Computed values

Formula, Symmetry, Theory, Volume [Å³/atom], expt.
gamma-TiAl, P4/mmm, DFT (r2SCAN), 16.1, -
BiAuO2, C2/c, DFT (r2SCAN), 19.1, -
monoclinic BiI2Cl, "C2/m, monoclinic", DFT (r2SCAN), 41.8, -
tetragonal La4NiN4, "I4/mmm, tetragonal", DFT (PBEsol), 17.2, -
tetragonal AgCd4P3, "P4/mmm, tetragonal", DFT (r2SCAN), 27.2, -
InS, P4122, r²SCAN+rVV10, 22.5, InS (Pnnm): volume = 23.29 Å³/atom (diffraction)
trigonal cesium hexafluorozirconate, "P-3m1, trigonal", r²SCAN+rVV10, 18.9, volume = 19.81 Å³/atom (diffraction)
tetragonal Mg5Ga3, "I4/mcm, tetragonal", DFT (r2SCAN), 19.8, -
NaLi(N3)2, P-1, r²SCAN+rVV10, 11.9, -
tetragonal Ca4RuRh2H12, "I4/mmm, tetragonal", DFT (r2SCAN), 10.0, -
trigonal CaZnPH, "P3m1, trigonal", hybrid DFT (HSE06), 16.1, -
triclinic Na5Ir2HF12, "P1, triclinic", DFT (r2SCAN), 12.7, -